Calculated properties

compound, symmetry, system, method, result, expt.
boric oxide-II, -, -, r²SCAN, mass density 3.10 g/cc; energy relative to the most stable decomposition products 11 meV atom⁻¹; atomisation energy per atom 6.71 eV per atom, density = 3.11 g/cm³ (B2O3-II); B2O3 (phase not stated): cohesive energy = 6.467 eV per atom (heats of formation)
strontium plumbate, #167, -, r²SCAN, total magnetic moment per atom 0.00 μ_B/atom, -
tin(IV) sulfide, #163, -, HSE06, calculated min. direct gap 2.38 eV, SnS2 (P-3m1): smallest direct gap = 2.88 eV (optical measurement)
Na7Be8MnSiO32As7, #82, -, r²SCAN, compression modulus 71 GPa, -
Pd2La3, #148, H_i, r²SCAN, binding energy of a single interstitial H atom 0.94 eV; V(host + one H atom) − V(host) 1.3 Å³; ΔM_tot of the cell on adding one H atom 0.00 μ_B, -
guanajuatite (bismuth triselenide), -, -, r²SCAN+rVV10, formation energy per atom -0.43 eV per atom, "Bi2Se3 (R-3m): formation enthalpy = -139 kJ/mol, or -0.289 eV per atom (at 298 K, by electromotive force measurements)"
Zr3Sc8Na3S16, #160, -, r²SCAN, formation energy per atom -2.03 eV per atom, -
ZnCdHg2S4, #25, (0 0 1) facet, r²SCAN, E_surf 0.21 J/m^2, -